half-Heusler TaIrGe, (110) biaxial strain, ε = -1%
functional: r²SCAN
remark: without LO-TO splitting
highest phonon wavenumber at q = 0 (without LO–TO splitting): 216 cm-1

SrGaAlS4 (strontium gallium aluminum sulfide) (P4/nbm, no. 125)
functional: PET-MAD-S 1.6 (machine-learned potential)
remark: without LO-TO splitting
highest phonon wavenumber at q = 0 (without LO–TO splitting): 486 cm-1

Na2Mg2PSb (P4mm, no. 99)
functional: PBEsol
remark: without LO-TO splitting
highest phonon wavenumber at q = 0 (without LO–TO splitting): 317 cm-1

In3GaNSb3 (R3m, no. 160)
functional: r²SCAN
remark: without LO-TO splitting
highest phonon wavenumber at q = 0 (without LO–TO splitting): 504 cm-1

intermetallic NbVFe (Imma, no. 74), (010) biaxial strain, ε = +2.4%
functional: PET-OMat-S (machine-learned potential)
remark: without LO-TO splitting
highest phonon wavenumber at q = 0 (without LO–TO splitting): 347 cm-1

Ba2LaNbO6 (barium lanthanum niobium oxide) (I4/m, no. 87), +1.6% [100] uniaxial strain, lateral dimensions fixed
functional: HSE06
remark: without LO-TO splitting
highest phonon wavenumber at q = 0 (without LO–TO splitting): 773 cm-1

LaAu5F8 (lanthanum gold fluoride) (I-4m2, no. 119)
functional: PET-MAD-S 1.6 (machine-learned potential)
remark: without LO-TO splitting
highest phonon wavenumber at q = 0 (without LO–TO splitting): 468 cm-1

zirconium monotelluride (P4/nmm, no. 129), +2.4% biaxial strain in (001), no Poisson relaxation
functional: optB88-vdW
remark: without LO-TO splitting
highest phonon wavenumber at q = 0 (without LO–TO splitting): 188 cm-1

carbon monoxide (Pnma, no. 62)
functional: HSE06+D3
remark: without LO-TO splitting
highest phonon wavenumber at q = 0 (without LO–TO splitting): 2235 cm-1
experiment: CO (P213): highest zone-centre phonon 2139 cm⁻¹ (Raman scattering)

Y2In2BN5 (R-3m, no. 166)
functional: r²SCAN
remark: without LO-TO splitting
highest phonon wavenumber at q = 0 (without LO–TO splitting): 694 cm-1

Ba2H3I (P-3m1, no. 164)
functional: PBEsol
remark: without LO-TO splitting
highest phonon wavenumber at q = 0 (without LO–TO splitting): 870 cm-1

LiLuS2 (lithium lutetium sulfide) (R-3m, no. 166)
functional: PBEsol
remark: without LO-TO splitting
highest phonon wavenumber at q = 0 (without LO–TO splitting): 291 cm-1

intermetallic NbAgNi4 (F-43m, no. 216)
functional: PBEsol
remark: without LO-TO splitting
highest phonon wavenumber at q = 0 (without LO–TO splitting): 410 cm-1

Ga3Al2P2Sb3 (R3m), +2.25% shear strain between [11-20] and [1-100]
functional: PBEsol
remark: without LO-TO splitting
highest phonon wavenumber at q = 0 (without LO–TO splitting): 410 cm-1

KBaHgSb (potassium barium mercury antimonide) (F-43m, no. 216)
functional: PET-MAD-S 1.6+D3(BJ) (machine-learned potential)
remark: without LO-TO splitting
highest phonon wavenumber at q = 0 (without LO–TO splitting): 127 cm-1

WMoSn (I4/mmm), at 1.5 GPa
functional: HSE06
remark: without LO-TO splitting
highest phonon wavenumber at q = 0 (without LO–TO splitting): 266 cm-1

KIF2 (P63/mmc, no. 194), (10-10) biaxial strain, ε = +1.5%
functional: r²SCAN
remark: without LO-TO splitting
highest phonon wavenumber at q = 0 (without LO–TO splitting): 464 cm-1

CsPSSe2 (Immm, no. 71)
functional: r²SCAN
remark: without LO-TO splitting
highest phonon wavenumber at q = 0 (without LO–TO splitting): 518 cm-1

Ba3Lu2S6 (barium lutetium sulfide) (I4/mmm, no. 139)
functional: r²SCAN+D3(BJ)-ATM
remark: without LO-TO splitting
highest phonon wavenumber at q = 0 (without LO–TO splitting): 364 cm-1

MoWO4 (molybdenum tungsten oxide) (P-421m, no. 113)
functional: PBEsol
remark: without LO-TO splitting
highest phonon wavenumber at q = 0 (without LO–TO splitting): 816 cm-1

1:2 ordered perovskite barium calcium tantalate, shear strain of +3% between the [1-100] and [11-20] directions
functional: PBEsol
remark: without LO-TO splitting
highest phonon wavenumber at q = 0 (without LO–TO splitting): 824 cm-1

Li4BaSb2 (lithium barium antimonide) (R-3m, no. 166)
functional: r²SCAN
remark: without LO-TO splitting
highest phonon wavenumber at q = 0 (without LO–TO splitting): 367 cm-1

Mg2STe (I-42d, no. 122), under 1 GPa pressure
functional: r²SCAN
remark: without LO-TO splitting
highest phonon wavenumber at q = 0 (without LO–TO splitting): 344 cm-1

Mn4Pd4BiSb3 (manganese palladium bismuth antimonide) (P-43m, no. 215)
functional: PET-OMat-S (machine-learned potential)
remark: without LO-TO splitting
highest phonon wavenumber at q = 0 (without LO–TO splitting): 193 cm-1

hexagonal gallium nitride
functional: PBEsol
remark: without LO-TO splitting
highest phonon wavenumber at q = 0 (without LO–TO splitting): 677 cm-1
experiment: highest zone-centre phonon 692 cm⁻¹ (300 K, inelastic x-ray scattering)

BiGaO3 (bismuth gallium oxide) (Cm, no. 8), under 6 GPa pressure
functional: r²SCAN+D3(BJ)-ATM
remark: without LO-TO splitting
highest phonon wavenumber at q = 0 (without LO–TO splitting): 682 cm-1

Hg3Zn4Te7 (mercury zinc telluride) (I-4m2, no. 119)
functional: PBEsol
remark: without LO-TO splitting
highest phonon wavenumber at q = 0 (without LO–TO splitting): 188 cm-1

ScWN3 (scandium tungsten nitride) (Ama2, no. 40)
functional: PBEsol
remark: without LO-TO splitting
highest phonon wavenumber at q = 0 (without LO–TO splitting): 923 cm-1

Ba4SeTe3 (Cmmm, no. 65)
functional: PBEsol
remark: without LO-TO splitting
highest phonon wavenumber at q = 0 (without LO–TO splitting): 122 cm-1

YTi2N3 (yttrium titanium nitride) (I4/mmm, no. 139), fixed YZr2N3 cell
functional: r²SCAN
remark: without LO-TO splitting
highest phonon wavenumber at q = 0 (without LO–TO splitting): 527 cm-1

Sn2C3Si3 (Cmm2)
functional: PBEsol
remark: without LO-TO splitting
highest phonon wavenumber at q = 0 (without LO–TO splitting): 1212 cm-1

intermetallic Mg4RhAg (P4/mmm, no. 123)
functional: PBEsol
remark: without LO-TO splitting
highest phonon wavenumber at q = 0 (without LO–TO splitting): 338 cm-1